Simulation summary

C5H5Br3GaN (P2_1/c) / r²SCAN+rVV10 / number of electrons in occupied 4p states per Ga atom 1.0 / barycentre of the filled part of the Ga 4p band referenced to the valence band edge Ev -2.31 eV / number of electrons in occupied 2p states per C atom 2.8 / barycentre of the filled part of the C 2p band referenced to the valence band edge Ev -4.42 eV / number of electrons in occupied 4p states per Br atom 5.4 / barycentre of the filled part of the Br 4p band referenced to the valence band edge Ev -0.93 eV
Y2MnNi2 (Immm) / DFT-r2SCAN / net spin moment 0.00 μB/atom
In(IO3)2(OH)·H2O (P-1) / r²SCAN+rVV10 / mean net atomic charge of In from Bader analysis 2.08 e / mean net atomic charge of H from Bader analysis 0.62 e / mean net atomic charge of I from Bader analysis 2.73 e / mean net atomic charge of O from Bader analysis -1.18 e
Co(O2)F4 (P-1) / r²SCAN+U+rVV10 / average Bader volume of Co 7.1 Å^3 / average Bader volume of O 11.9 Å^3 / average Bader volume of F 13.8 Å^3
Sr2Zn2O2TeS (P3m1) / r²SCAN shifted to the HSE06 gap / no(589 nm) 2.39 / refractive index for 589 nm light polarised parallel to the c-axis 2.19
C3H8Cl5N2NaO2Os (P-1) / r²SCAN+rVV10 / distance between the nearest oxygen and hydrogen atoms 0.97 Å / distance between the nearest nitrogen and hydrogen atoms 1.02 Å / distance between the nearest carbon and hydrogen atoms 1.08 Å / distance between the nearest carbon and nitrogen atoms 1.33 Å / distance between the nearest osmium and nitrogen atoms 2.02 Å / distance between the nearest hydrogen and chlorine atoms 2.31 Å
Fr2AuBr7 (I4/mmm) / r²SCAN+rVV10 / effective mass of electrons in the (001) plane 0.26 m_0
Ca4MgAl2 (R-3m) / DFT-r2SCAN / interband ε2 at 0.5 eV 46 / interband ε2 at 0.75 eV 38 / interband ε2 at 1 eV 31 / interband ε2 at 1.25 eV 17 / interband ε2 at 1.5 eV 20 / interband ε2 at 2 eV 11
TiW2Mn (F-43m) / DFT-r2SCAN / distance between the nearest titanium and manganese atoms 2.69 Å / distance between the nearest titanium and tungsten atoms 2.69 Å / shortest W–W bond length 2.69 Å
BiZrO4 (Cmmm) / DFT-r2SCAN / Bi 6s partial density of states at the Fermi level per eV per Bi atom 0.39 / Bi 6p partial density of states at the Fermi level per eV per Bi atom 0.008 / Zr 4d partial density of states at the Fermi level per eV per Zr atom 0.083 / O 2p partial density of states at the Fermi level per eV per O atom 0.22
Co13Ni2 (P-1) / DFT-r2SCAN / bulk modulus 205 GPa
Y8P4Se3 (C2/m) / DFT-r2SCAN (remark: metallic, and in good metals electrons carry most of the heat) / Pugh's ratio B/G 1.54 / longitudinal elastic wave velocity (vl) 5.55 km/s / transverse wave speed cT 3.27 km/s / average acoustic velocity 3.63 km/s / Debye temperature 372 K / κ_min 0.80 W m⁻¹ K⁻¹
YRhAg2 (I4/mmm) / DFT-r2SCAN / mean interband ε″ (800–2500 nm) 17
AgCoSe2 (P2_1/m) / DFT-r2SCAN / heat of formation -0.25 eV per atom
LuCuSi (P63/mmc) / DFT-r2SCAN / V/N 17.4 Å³/atom; vs experiment: volume = 17.33 Å³/atom (diffraction)
MgCd(NO2)4·2H2O (C2/c) / DFT-r2SCAN / 46 component of the elastic stiffness tensor in Voigt notation 0.7 GPa
Cs2Ce2Se3S (P3m1) / r²SCAN+rVV10 / electron density-of-states effective mass 3.1 m_0 / effective density of states in the conduction band at 300 K 1.4e+20 cm⁻³ / energy difference from the first conduction band to the next with the same spin 0.00 eV / effective hole mass for density of states calculations 23 m_0 / valence band effective density of states Nv at 300 K 2.7e+21 cm⁻³ / energy offset ΔE to the next same-spin valence band 0.01 eV
Ca2PtCu (Amm2) / DFT-r2SCAN / Vzz at the Cu nucleus -4.28 ×10²¹ V/m² / EFG asymmetry parameter η at the Cu site 0.88 / magnitude of the Cu quadrupole coupling constant 22.7 MHz / highest nuclear quadrupole resonance frequency of copper 12.8 MHz
La3CdAlS7 (P6_3) / DFT-r2SCAN / Vzz at the Al nucleus -0.38 ×10²¹ V/m² / EFG asymmetry parameter η at the Al site 0.00 / magnitude of the Al quadrupole coupling constant 1.35 MHz / highest nuclear quadrupole resonance frequency of aluminum 0.404 MHz
Li3ScIn2O6 (C2/m) / DFT-r2SCAN / calculated VBM–CBM gap 3.70 eV
Y4Rh2Zn (P4/mmm) / DFT-r2SCAN / distance between the nearest yttrium and rhodium atoms 2.97 Å / distance between the nearest yttrium and zinc atoms 2.99 Å
Co8Pd (I4/mmm) / DFT-r2SCAN / magnetisation μ0M 1.75 T / DOS spin polarization at EF -58 %
copper magnesium tin selenide (Pmn2_1) / DFT-r2SCAN / distance between the nearest copper and selenium atoms 2.41 Å / distance between the nearest tin and selenium atoms 2.57 Å / distance between the nearest magnesium and selenium atoms 2.58 Å
SrMgPtZn2 (Imm2) / DFT-r2SCAN / V/N 21.2 Å³/atom
MnPd3Zn12 (P4/mmm) / DFT-r2SCAN / average Bader volume of Mn 12.7 Å^3 / average Bader volume of Pd 17.6 Å^3 / average Bader volume of Zn 13.0 Å^3
AuCu3-type TmPt3 / DFT-r2SCAN / real part of the relative permittivity at 633 nm 16 / dielectric loss factor ε″ at 633 nm wavelength 16
Mn3ZnC2 (P63/mmc) / DFT-r2SCAN / C_abs/V of a small sphere in water (400–700 nm) 15 μm²/μm³ / C_abs/V of a small sphere in water (700–1350 nm) 4.3 μm²/μm³
Ca2TaN3 (Cmc2_1) / r²SCAN shifted to the HSE06 gap / static refractive index n(0) 2.23 / electronic contribution to the dielectric constant 4.99 / real refractive index (589 nm) 2.32 / optical anisotropy Δn in the long-wavelength limit 0.055 / birefringence Δn at 589 nm 0.058 / νd 20
ScMg3Pt12 (P4/mmm) / DFT-r2SCAN / mean net atomic charge of Sc from Bader analysis 1.71 e / mean net atomic charge of Mg from Bader analysis 1.66 e / mean net atomic charge of Pt from Bader analysis -0.56 e
Sc5Cu2 (C2/c) / DFT-r2SCAN / distance between the nearest scandium and copper atoms 2.56 Å
TlAg2AlF6 (R-3) / r²SCAN shifted to the HSE06 gap / direct absorption edge (α = 1 μm⁻¹) 4.23 eV / calculated E_onset − Eg 0.01 eV / direct absorption edge (α = 10 μm⁻¹) 4.78 eV / absorption coefficient at 589 nm from direct transitions 0.00 per μm / photovoltaic efficiency limit of a 0.5 μm film from direct optical transitions 0.0 %
Zn3(HPO4)(SeO3)2·H2O (P-1) / DFT-r2SCAN / energy above the convex hull 0.0 meV/atom / cohesive energy (E_coh) 4.00 eV per atom / crystallographic density Dx 4.05 g/cm3